First-principles data

## GePdTi in F4̄3m
DFT-PBEsol results
atomic volume: 17.0 A^3/atom
experiment: GePdTi (P-62m): volume 15.52 Å³/atom (293 K, diffraction)

## AlCOY in P6₃mc
DFT-PBEsol results
m_e*: 0.47 m_0

## CuLiSc₂Te₄ in I4̄2m
HSE12 results
m_e*: 1.04 m_0

## Cu2CdSnTe4 in I-42m
GAM results
lowest zone-centre optic mode frequency (negative when imaginary): 42.80 1/cm

## MgAgCu2 in P4/mmm
DFT (LDA) results
average DOS within approximately ±0.2 eV of the Fermi level: 0.286 states/eV per atom
mean magnitude of the group velocity on the Fermi surface: 10.94 10⁵ m/s

## Mo₂Nb₂Ru in I4/mmm
DFT-r2SCAN results
c-axis resistivity–mean free path product: 14.19 10⁻¹⁶ Ω m²

## Al₇InN₅P₃ in Pm
DFT-PBEsol results
polycrystalline shear modulus in the Voigt-Reuss-Hill approximation: 61.04 GPa
Hill-averaged Young's modulus: 157.6 GPa
Poisson's ratio (Hill): 0.291
estimated Vickers hardness (empirical correlation): 9.217 GPa
longitudinal acoustic velocity (polycrystalline average): 7.802 km/s
speed of sound (shear waves, polycrystal): 4.239 km/s

## Nb₃Rh in Pm3̄n, +1% biaxial strain in the (111) plane
DFT-PBEsol results
average DOS within approximately ±0.2 eV of the Fermi level: 0.792 states/eV per atom
E(ε) − E(0): 2.958 meV atom⁻¹
average in-plane normal stress (+ tensile, − compressive): 2.809 GPa

## AsZr₂ in I4/mmm, +2% uniaxial strain along [001]
DFT-r2SCAN results
atomic volume: 19.9 A^3/atom

## Hg₃Te₅Zn₂ in I4̄m2, -1.2% uniaxial strain along [001]
DFT-r2SCAN results
remark: without LO-TO splitting
highest Γ-point phonon frequency: 178 1/cm

## BrCsF₂ in Pnnm, +1.5% biaxial strain in the (010) plane
DFT-PBEsol results
static dielectric constant ε_0: 6.1

## PtMnTe4 in P2/m
DFT-PBEsol results
remark: not the ground state
magnetization M: 0.54 Bohr magnetons per atom